First-principles data

DFT-r2SCAN run on Pt2Si (I4/mmm) finished: phonon resistivity ρph perpendicular to c at T = 300 K = 4.660 micro-ohm cm, c-axis ρe-ph at 300 K = 3.552 micro-ohm cm, electron-phonon coupling constant λ = 0.267, conduction-electron mean free path at 300 K = 35.83 nm [lab value: Pt2Si (I4/mmm): resistivity = 35.2 μΩ cm (film, 295 K, four-point probe)]